## hexagonal TiRu₃ intermetallic (P6₃/mmc)
PBEsol results
average volume per atom: 13.8 A^3/atom

## rhombohedral SrBaSbCl (R3m)
PBEsol+D3(BJ) results
average volume per atom: 33.7 A^3/atom

## orthorhombic In₂GaAsBi₂ (Imm2)
LDA results
average volume per atom: 31.5 A^3/atom

## monoclinic Zn₂BaCs₂Se₃S (Cm)
r²SCAN+rVV10 results
average volume per atom: 31.6 A^3/atom

## CdI2-type silicon disulfide (P3̄m1)
optB88-vdW results
average volume per atom: 18.8 A^3/atom
experiment: SiS2 (I-42d): volume 21.34 Å³/atom (diffraction)

## B20 RuGe, -1% uniaxial strain along [111]
HSE12s results
average volume per atom: 13.8 A^3/atom

## hexagonal CdBaOSe (P6₃mc), +0.75% biaxial strain in the (0001) plane
PBEsol results
average volume per atom: 24.8 A^3/atom

## monoclinic Ca₃CoC₄ (calcium cobalt carbide) (C2/m), -0.5% biaxial strain in the (100) plane
r2SCAN results
average volume per atom: 15.2 A^3/atom

## monoclinic K₂ScInO₄ (potassium scandium indium oxide) (P2/m)
r2SCAN results
average volume per atom: 14.1 A^3/atom

## monoclinic Cu₅Sn intermetallic (C2)
MACE-MPA-0 (machine-learned potential) results
average volume per atom: 13.6 A^3/atom

## Rb4BiAsSb4 (Fmm2)
r2SCAN results
average volume per atom: 43.0 A^3/atom

## ZrSi2-type hafnium digermanide, -1.5% biaxial strain in the (001) plane
r²SCAN+D3(BJ)-ATM results
average volume per atom: 17.2 A^3/atom
experiment: unstrained HfGe2 (Cmcm): volume 18.03 Å³/atom (diffraction)